Computed values

Task: estimate the GFN1-xTB (tight binding) result for Co3PdSi4 (space group R3).
Answer: mean atomic volume 12.3 A^3/atom

Task: estimate the MACE-MPA-0 (machine-learned potential) result for rhombohedral BiGaO3 (space group No. 161).
Answer: c44 36.13 GPa, isotropic Poisson ratio (VRH) 0.328, isotropic aggregate VP 4.279 km s⁻¹, transverse wave speed cT in a polycrystalline solid 2.164 km s⁻¹ and θD^el 310.1 K

When Si3N4 (Fd-3m) is measured, the band gap is 4.8 eV (cubic spinel, powder, soft X-ray absorption and emission spectroscopy).
Q: What does WC give for gamma-Si3N4 (space group Fd-3m)?
A: The theoretical energy gap is 3.30 eV.

Task: estimate the PBE result for trigonal Cs4BiTaBr12 (space group No. 164).
Answer: mean atomic volume 42.6 A^3/atom

Task: estimate the MACE-MPA-0+D3(BJ) (machine-learned potential) result for Ba2AlTaO6 (space group Fm-3m).
Answer: enthalpy of formation -3.24 eV per atom

Task: estimate the PBE result for cubic Mg4Co7As6 (space group No. 229).
Answer: enthalpy of formation -0.38 eV per atom

Task: estimate the LDA result for ReIrCu2P6 (space group R-3) (at 4 GPa).
Answer: DOS within ~0.2 eV of EF 0.446 states/eV per atom

Task: estimate the PBE+D2 result for hexagonal AlPN2 (space group No. 187) (on the lattice of AlBN2).
Answer: theoretical energy gap 0.00 eV

Q: What does PBEsol give for monoclinic ZnSiS3 (space group No. 9) (+3% uniaxial strain along [001])?
A: The energy difference ΔE with respect to the unstrained lattice is 4.813 meV/atom and the longitudinal stress in uniaxial tension (+) or compression (−) is 2.635 GPa.

Q: What does PBEsol give for ScInN2 (space group R-3m)?
A: The c13 is 102.2 GPa, the c33 is 358.8 GPa, the c44 is 85.83 GPa, the isotropic Poisson ratio (VRH) is 0.263, the isotropic aggregate VP is 7.228 km s⁻¹ and the transverse wave speed cT in a polycrystalline solid is 4.098 km s⁻¹.

Task: estimate the optB88-vdW result for monoclinic Al2AsN (space group No. 8) (+1% biaxial strain in the (010) plane, other dimensions held).
Answer: DOS within ~0.2 eV of EF 0.043 states/eV per atom

Task: estimate the PBE result for Fe2Pd3 (space group I4/mmm) (on the lattice of Fe2Co3).
Answer: DOS within ~0.2 eV of EF 0.971 states/eV per atom, spin polarization around the Fermi energy -64.90 % and maximum spin magnetic moment on a single atom 2.833 Bohr magnetons

Q: What does PBEsol give for Sr2NCl (space group R-3m) (+2% biaxial strain in the (0001) plane, other dimensions held)?
A: The energy difference ΔE with respect to the unstrained lattice is 6.944 meV/atom and the ⟨σ∥⟩ (tension positive) is 2.472 GPa.

Q: What does r2SCAN+rVV10 give for SiSSe (space group P3m1)?
A: The mean atomic volume is 20.0 A^3/atom.

Q: What does PET-OMat-S (machine-learned potential) give for tetragonal GaScAlN3 (space group No. 107)?
A: The enthalpy of formation is -1.01 eV per atom.

Q: What does PBEsol give for triclinic SrFe2P4O14 (space group No. 2) (spins alternating (001) planes)?
A: The maximum spin magnetic moment on a single atom is 4.040 Bohr magnetons and the energy relative to the ferromagnetically initialized state is -41.95 meV per Fe atom.

Task: estimate the PBEsol result for Sc6FeSb2 (space group P-62m) (-3% biaxial strain in the (0001) plane).
Answer: relative change in the (0001) interplanar spacing 2.983 %

Q: What does LDA give for trigonal GaB3N2As2 (space group No. 156) (remark: doubtful: it includes the strain energy of another functional's geometry)?
A: The enthalpy of formation is 0.36 eV per atom.

As measured, AgGaS2 (I-42d) has a volume of 21.15 Å³/atom (diffraction).
Q: What does r2SCAN give for orthorhombic silver thiogallate (space group No. 31)?
A: The mean atomic volume is 21.8 A^3/atom.

Task: estimate the PBE result for trigonal Sr2CaO3 (space group No. 164) (+1.2% biaxial strain in the (0001) plane).
Answer: mean atomic volume 16.7 A^3/atom

Task: estimate the SevenNet-0 (machine-learned potential) result for hexagonal TiReGe (space group No. 189) (+2% uniaxial strain along [11-20]).
Answer: energy difference ΔE with respect to the unstrained lattice 1.751 meV/atom and longitudinal stress in uniaxial tension (+) or compression (−) 1.769 GPa

Task: estimate the rev-vdW-DF2 result for monoclinic ScNbS4 (space group No. 10) (+0.75% biaxial strain in the (100) plane).
Answer: DOS within ~0.2 eV of EF 0.132 states/eV per atom, energy difference ΔE with respect to the unstrained lattice 1.021 meV/atom and ⟨σ∥⟩ (tension positive) 1.117 GPa

Task: estimate the PET-MAD-S 1.6 (machine-learned potential) result for ZrMo3N4 (space group P2/m) (remark: without LO-TO splitting).
Answer: highest phonon wavenumber at q = 0 (without LO–TO splitting) 570 cm-1

Q: What does LDA give for trigonal CoZnO2 (space group No. 156) (-2% biaxial strain in the (0001) plane) (remark: not the ground state; doubtful: the average over energy may be far from the value at the Fermi level itself, and can even change the other way)?
A: The DOS within ~0.2 eV of EF is 0.637 states/eV per atom.